Calculated properties

r²SCAN gives Pd₃Cu₂Ga₄ (C2/m) a shear modulus μ of 25.3 GPa, a Young modulus of 71.4 GPa, a lateral contraction ratio ν of 0.41, a mass density of 9.45 g/cm³, a bulk modulus (K) of 138 GPa and a universal elastic anisotropy index of 5.6.
r²SCAN predicts that ZnGa₂Se₂S₂ (C2) has a shear modulus μ of 29.6 GPa, a Young modulus of 73.6 GPa, a lateral contraction ratio ν of 0.24, a mass density of 4.48 g/cm³, a bulk modulus (K) of 47.8 GPa and a universal elastic anisotropy index of 0.88.
r2SCAN+rVV10 gives La8PSe4S3 (R-3m) a shear modulus μ of 41.7 GPa, a Young modulus of 106 GPa, a lateral contraction ratio ν of 0.28, a mass density of 5.98 g/cm³, a bulk modulus (K) of 78.9 GPa and a universal elastic anisotropy index of 2.0.
r²SCAN predicts that Ti3V3Ir2 (R32) has a shear modulus μ of 85.7 GPa, a Young modulus of 224 GPa, a lateral contraction ratio ν of 0.31, a mass density of 9.72 g/cm³, a bulk modulus (K) of 195 GPa and a universal elastic anisotropy index of 0.05.
r²SCAN gives Dy₂CdGe₂ (P4/mbm) a shear modulus μ of 53.0 GPa, a Young modulus of 131 GPa, a lateral contraction ratio ν of 0.24, a mass density of 8.75 g/cm³, a bulk modulus (K) of 82.2 GPa and a universal elastic anisotropy index of 0.74.
r2SCAN+rVV10 predicts that La₅AsTe₄ (I4/mmm) has a shear modulus μ of 29.3 GPa, a Young modulus of 76.0 GPa, a lateral contraction ratio ν of 0.30, a mass density of 6.47 g/cm³, a bulk modulus (K) of 62.2 GPa and a universal elastic anisotropy index of 2.8.
r²SCAN gives La5Bi2O12 (C2/m) a shear modulus μ of 46.7 GPa, a Young modulus of 124 GPa, a lateral contraction ratio ν of 0.33, a mass density of 6.84 g/cm³, a bulk modulus (K) of 121 GPa and a universal elastic anisotropy index of 0.23.
r²SCAN predicts that Ir₂TiSn (I4/mmm) has a shear modulus μ of 101 GPa, a Young modulus of 265 GPa, a lateral contraction ratio ν of 0.31, a mass density of 14.5 g/cm³, a bulk modulus (K) of 237 GPa and a universal elastic anisotropy index of 0.59.
r2SCAN+rVV10 gives MnC₁₂N₄H₈Se₂Cl₂ (P1̄) a shear modulus μ of 8.1 GPa, a Young modulus of 21.0 GPa, a lateral contraction ratio ν of 0.30, a mass density of 2.34 g/cm³, a bulk modulus (K) of 16.2 GPa and a universal elastic anisotropy index of 2.6.
r²SCAN gives Bi₆NbO₁₂ (R3̄) a shear modulus μ of 30.1 GPa, a Young modulus of 79.8 GPa, a lateral contraction ratio ν of 0.33, a mass density of 8.78 g/cm³, a bulk modulus (K) of 76.3 GPa and a universal elastic anisotropy index of 1.8.
r²SCAN predicts that La2Cu4AsP3 (P-4m2) has a shear modulus μ of 44.1 GPa, a Young modulus of 116 GPa, a lateral contraction ratio ν of 0.32, a mass density of 6.77 g/cm³, a bulk modulus (K) of 108 GPa and a universal elastic anisotropy index of 0.49.
r²SCAN gives Zr₂MnCu (P4/mmm) a shear modulus μ of 35.4 GPa, a Young modulus of 95.2 GPa, a lateral contraction ratio ν of 0.34, a mass density of 6.89 g/cm³, a bulk modulus (K) of 101 GPa and a universal elastic anisotropy index of 1.3.
r2SCAN+rVV10 gives NpTe (Fm-3m) a shear modulus μ of 31.2 GPa, a Young modulus of 80.4 GPa, a lateral contraction ratio ν of 0.29, a mass density of 9.82 g/cm³, a bulk modulus (K) of 63.1 GPa and a universal elastic anisotropy index of 6.0. In experiments on it, the bulk modulus is 62 GPa.
r²SCAN gives ZnGa (Cmcm) a shear modulus μ of 25.9 GPa, a Young modulus of 69.5 GPa, a lateral contraction ratio ν of 0.34, a mass density of 7.01 g/cm³, a bulk modulus (K) of 72.6 GPa and a universal elastic anisotropy index of 1.9.
r²SCAN predicts that BaNd₂Mo₄O₁₆ (C2/c) has a shear modulus μ of 28.5 GPa, a Young modulus of 72.1 GPa, a lateral contraction ratio ν of 0.27, a mass density of 5.29 g/cm³, a bulk modulus (K) of 49.3 GPa and a universal elastic anisotropy index of 0.48.
r²SCAN gives GaTiTaO₆ (P4₂nm) a shear modulus μ of 116 GPa, a Young modulus of 298 GPa, a lateral contraction ratio ν of 0.29, a mass density of 6.81 g/cm³, a bulk modulus (K) of 233 GPa and a universal elastic anisotropy index of 1.2.